DFT results

MoVS₂Se₂ (P6̄m2, no. 187) by PBE+D3(BJ) => magnetic moment 0.11 μB/atom
InTe (indium monotelluride) (Fm3̄m, no. 225), pressurized to 2 GPa by PBEsol => density of states within about 0.2 eV of the Fermi level 0.470 states/eV per atom
half-Heusler ScNiSb by PBEsol => volume 18.3 Å³/atom
Hf₃Ni₄ (R3̄, no. 148) by PBE => volume 15.4 Å³/atom
GaAs (gallium(III) arsenide) by bond-order (force field) => volume 22.7 Å³/atom [expt.: volume 22.59 Å³/atom (diffraction)]
Cu4SbCo3O8 (R-3m) by PBE+U => formation energy -1.23 eV/atom
Zn₂SSe (P3m1, no. 156), under biaxial strain of +2% in the (0001) plane by PBE0@PBE => theoretical band gap 3.00 eV
CaSrTi₂O₆ (Pmm2, no. 25) by MACE-MPA-0 (machine-learned potential) => formation energy -3.27 eV/atom
Ge3Si (P-6m2), +1.5% uniaxial strain along [0001] by LDA => volume 22.0 Å³/atom
3C-silicon carbide (F4̄3m, no. 216), uniaxially strained by -1.2% along [001] by LDA => electron effective mass 0.30 m_e [expt.: unstrained SiC (3C, F-43m): electron mass 0.32 m_e (conductivity)]
WMoN₂ (Imm2, no. 44), uniaxially strained by -2.4% along [010] by MACE-MPA-0 (machine-learned potential) => energy relative to the unstrained cell 15.06 meV/atom, uniaxial stress, positive in tension -20.12 GPa
FeMn (P4/mmm) by PBEsol (remark: doubtful: a missing or small moment may come from starting with too little spin, or none) => density 9.124 g/cm³, mean distance to the nearest neighbour 2.425 Å, lattice constant a 2.425 Å, lattice constant c 3.429 Å, mean distance from the Mn site to its 12 nearest neighbours 2.425 Å